DFT results

La3H3I2ClBr3 in No. 8
functional: rVV10
volume: 27.2 Å³ per atom

beta-WB in No. 63, +2.4% uniaxial strain along [010]
functional: optB88-vdW
volume: 10.6 Å³ per atom
experimental value: unstrained WB (I41/amd): volume 10.27 Å³/atom (diffraction)